First-principles data

We ran DFT (PBEsol) on monoclinic Sb6C5O5 in #8 and found that its mean atomic volume is 14.2 A^3/atom.
When rhombohedral ordered Si0.5Sn0.5 in #160 (-1% biaxial strain in the (0001) plane) is calculated with GFN1-xTB (tight binding), the E_strain is 1.614 meV/atom and the mean in-plane stress (negative in compression) is -0.928 GPa.
When cubic ordered CuBr0.75Cl0.25 in #221 is calculated with DFT (PBE), the lowest zone-centre optic mode frequency (negative when imaginary) is -63.80 cm-1.
We ran PET-MAD-S 1.6 (machine-learned potential) on spinel tricobalt tetrasulfide (-0.75% biaxial strain in the (110) plane) and found that its mean atomic volume is 14.0 A^3/atom. Experiment gives unstrained Co3S4 (Fd-3m) a volume of 14.84 Å³/atom (diffraction).
When trigonal VSeTe in #164 is calculated with PBE+D3(BJ) (remark: doubtful), the N(E) within ~0.2 eV of E_F is 0.317 states/eV per atom and the spin polarization ratio near the Fermi energy is -32.79 %.
When SiBr4 in P21/c (-1.5% uniaxial strain along [001]) is calculated with r²SCAN+rVV10, the computed direct band gap is 4.710 eV.
When HfSi2 in P6/mmm is calculated with SCAN, the ΔE_f is -0.07 eV per atom.
When rhombohedral CdTiBi2 in #160 (on the lattice of CdTiSb2) is calculated with DFT (PBEsol), the ⟨d_NN⟩ is 2.797 Å and the mean radius of the first coordination shell around the bismuth site is 3.010 Å.